Q: What does B3LYP give for Si28BC3 (I-43m)?
A: The formation energy is 0.20 eV/atom.

Q: What does HSE06 hybrid DFT give for CaCdO₂ (R3̄m)?
A: The calculated band gap is 3.41 eV.
Experimentally, Cd0.5Ca0.5O (alloy, Fm-3m) has an optical gap of 2.83 eV.

Task: estimate the r2SCAN meta-GGA result for TiIrGe (Pnma).
Answer: bulk modulus 205 GPa

Task: estimate the the study of doping limits (r²SCAN, against HSE06's band edges) result for NaLa₂TaO₆ (P2₁/c).
Answer: n-type doping limit below the conduction-band bottom 1.07 eV, p-type doping limit above the valence-band top 1.62 eV and lower doping limit 1.07 eV

Task: estimate the r²SCAN+rVV10 result for anhydrite (calcium sulphate) (Cmcm).
Answer: shear modulus 34 GPa and Young's modulus 89 GPa
Experiment gives it a shear modulus of 29.1 GPa (anhydrite, isotropic polycrystalline average) and a Young's modulus of 79 GPa (anhydrite).

Task: estimate the r²SCAN+rVV10 result for Sc₃Ge₄ (Cmcm).
Answer: elongation of the equilibrium shape 1, flatness of the equilibrium shape 1.007, share of the equilibrium shape on its main form of face 23 %, mean surface energy of the equilibrium shape 1.24 J/m², formation energy of a 5 nm particle -0.586 eV per atom and sphericity of the equilibrium shape 0.95

Q: What does r2SCAN meta-GGA give for Ga₂IrO₆ (Pnnm)?
A: The magnetic moment is 0.00 μB/atom.

Task: estimate the r²SCAN+rVV10 result for Ni₂ZnB (C2/m).
Answer: bulk modulus 200 GPa

Task: estimate the HSE06 hybrid DFT result for In₁₂RuV₃O₂₈ (Cm).
Answer: calculated band gap 2.40 eV

Q: What does r2SCAN meta-GGA give for Co2AlSn (Fm-3m)?
A: The energy of the cheapest swap of two unlike atoms is 0.33 eV.

Task: estimate the r2SCAN meta-GGA result for Fe₆CoAl (P4/mmm).
Answer: shear modulus 91 GPa and Young's modulus 232 GPa

Q: What does r2SCAN meta-GGA give for the (112) surface of BaNi2P4 (Immm) (no spin)?
A: The work function is 3.88 eV.

Q: What does r²SCAN+U give for MnPd₃O₆ (Cmmm)?
A: The bulk modulus is 198 GPa.

Q: What does r2SCAN meta-GGA give for the (010) Zr₃Fe₂Si₃ surface (Cmcm)?
A: The work function is 3.50 eV.

Task: estimate the r2SCAN meta-GGA result for Ba₂CdO₃ (Immm).
Answer: density 6.39 g/cm³, energy above competing phases 65 meV/atom and cohesive energy 4.50 eV/atom

Q: What does DFT-LDA give for the (010) ScHf₅N₅ surface (C2/m)?
A: The surface energy is 1.90 J/m2.